Simulation summary

| Compound | Symmetry | System | Functional | Remark | Phonon-limited resistivity at 300 K [μΩ cm] | experiment |
|---|---|---|---|---|---|---|
| In₂PAs | R-3m, rhombohedral | - | PBEsol | - | 28 | - |
| NbTaN2 | P-3m1 | on the lattice of HfTaN2 | PBEsol | - | 32 | - |
| hcp Mg | P6₃/mmc, hexagonal | 4 GPa | PBEsol | - | 3 | Mg (hcp, P63/mmc) at ambient pressure: resistivity = 4.46 μΩ cm (293 K) |
| hexagonal PdTe | - | +1.5% biaxial strain in (0001), no Poisson relaxation | PBEsol | - | 23 | unstrained PdTe (NiAs-type hexagonal, P63/mmc): resistivity = 61.7 μΩ cm (single crystal, 300 K, four-probe resistivity) |
| Nb2AlC MAX phase | P63/mmc | - | PBEsol | - | 16 | resistivity = 29 μΩ cm (300 K) |
| cubic Laves phase Al₂Lu | Fd-3m, cubic | - | PBEsol | - | 25 | - |
| RuLaSi₃ | I4mm, tetragonal | - | PBEsol | - | 23 | - |
| hcp Re | - | - | PBEsol | - | 12 | resistivity = 18.9 μΩ cm (hexagonal, 273 K) |
| CsCl-type AuMg | - | - | PBEsol | - | 6 | - |
| Hf₂TaN₃ | P-6m2, hexagonal | using the TaNb₂N₃ cell parameters | PBEsol | - | 25 | - |
| WHfSi | P3m1, trigonal | - | PBEsol | doubtful | 70 | - |
| TaGeSi | P4/nmm, tetragonal | using the WGeSi cell parameters | PBEsol | - | 8 | unstrained TaGeSi (P6222): resistivity = 60 μΩ cm (298 K) |
| α-NiS | - | 15 GPa | r2SCAN | - | 32 | - |
| AlB2-type YB₂ | - | (0001) plane strained biaxially by -2.4% | PBEsol | - | 12 | unstrained YB2 (P6/mmm): resistivity = 39 μΩ cm (300 K) |
| CoTa₂ | I4/mcm, tetragonal | - | PBEsol | - | 40 | - |
| D022 TaNi3 | I4/mmm | - | PBEsol | - | 9 | - |
| NiAs-type VP | P63/mmc | - | PBEsol | - | 31 | - |
| body-centered cubic Mo | - | +3% uniaxial strain parallel to [111] | PBEsol | - | 6 | unstrained Mo (Im-3m): resistivity = 5.2 μΩ cm (293 K) |
| alpha-Ti | P63/mmc | -1.6% biaxial strain in the (0001) plane | PBEsol | - | 45 | unstrained Ti (P63/mmc): resistivity = 42 μΩ cm (bulk) |
| fcc Au | - | +3% biaxial strain in (110), no Poisson relaxation | r2SCAN | - | 5 | unstrained Au (Fm-3m): resistivity = 2.3 μΩ cm (bonding wire) |
| TaTiCN | P3m1, trigonal | - | r2SCAN | - | 27 | - |
| Ga₃Ni₂ | P-3m1, trigonal | (0001) plane strained biaxially by -1% | PBEsol | - | 7 | - |
| Nb | Im-3m | - | r2SCAN | - | 19 | resistivity = 12.5 μΩ cm (bcc, 273 K) |
| AlRuNi | P3m1, trigonal | - | PBEsol | doubtful: the k-mesh, or the interpolation on it, may be too coarse | 38 | - |